MoO4U [No. 13] was studied in r²SCAN+rVV10, where its net moment equals 0.67 μB/atom. H3LuY [No. 227] was studied in r²SCAN, where its density equals 6.69 g/cm³, its energy above competing phases equals 37 meV/atom, its cohesive energy equals 3.76 eV/atom and its states at Fermi level equals 0.34 per eV per atom. Within the RPA on the volume (on PBEsol's orbitals), parakeldyshite (Na2O7Si2Zr) is found to have a volume by the RPA of 12.50 Å³ per atom. When Na2O7Si2Zr (P-1) is measured, the volume is 12.61 Å³/atom (diffraction). ordered Ba0.5Sr0.5NpO3 [No. 65] was studied in r²SCAN, where its net moment equals 0.00 μB/atom. Ag3Au5S4 [P-1] was studied in r²SCAN+rVV10, where its energy of formation equals -0.09 eV/atom. Mn4FeAl8 [Immm] was studied in r²SCAN, where its energy of formation equals -0.24 eV/atom. Within PBEsol+DMFT at 600 K with a fixed double counting, TaCrP [Pnma] (double counting: fixed, kelvin: 600) is found to have a magnetic ions' share of the states at the poorer edge of the gap by DMFT, taken as 0 if there is no gap or a wide band sets it of 0.0 %. Within r²SCANh, MoO4Ta [No. 13] is found to have a largest atomic moment of 1.62 μB and a magnetisation of 0.00 T.